With r2SCAN+rVV10, we obtain for TaLu$_{2}$NaO$_{6}$ [P2$_{1}$, no. 4] a volume per atom of 12.3 A^3/atom. In experiments on ZnSrSb2 (Pnma), the volume is 28.08 Å³/atom (diffraction). Calculations on ZnSrSb$_{2}$ [Imm2, no. 44] with r²SCAN yield a volume per atom of 28.2 A^3/atom. Calculations on PdNb$_{3}$H$_{3}$ [P4/mmm, no. 123] with r²SCAN yield a volume per atom of 10.7 A^3/atom. Calculations on Zr6Os7Si5 [Pmm2] with GGA-PBE yield a volume per atom of 16.4 A^3/atom.